Task: estimate the r²SCAN result for LaLuCu2O2Se2 [P4mm] (-2% biaxial strain in the (100) plane).
Answer: εs 19.2

Task: estimate the HSE06 result for CuAl6Ge2 [P-62m, No. 189].
Answer: calculated band gap Eg 0.00 eV

Q: What does PET-OMat-S (machine-learned potential) give for MgSnAsP [I212121]?
A: The volume is 27.0 Å3/atom.

Q: What does PBEsol give for palmierite-type Ba3Nb2O8 [R-3m, No. 166] (under biaxial strain of -2% in the (10-10) plane)?
A: The E_strained − E_unstrained is 6.411 meV per atom and the mean in-plane stress (negative in compression) is -3.085 GPa.

Q: What does HSE12s give for Y2TeSe [R3m]?
A: The calculated band gap Eg is 0.00 eV.

Q: What does HSE06 give for PbHfO3 [R3m] (at 10 GPa)?
A: The volume is 13.4 Å3/atom.
In the lab, PbHfO3 (Pbam) at ambient pressure shows a volume of 14.10 Å³/atom (100 K, diffraction).

Q: What does HSE06+D3(BJ) give for CdI2-type hafnium diselenide (-1.5% strain along [11-20], no Poisson relaxation)?
A: The calculated band gap Eg is 0.95 eV.
Experiment gives unstrained HfSe2 (P-3m1) a band gap of 1.1 eV.

Q: What does r²SCAN give for BaRu2BP [I4mm]?
A: The c-axis resistivity–mean free path product is 59.38 10⁻¹⁶ Ω m².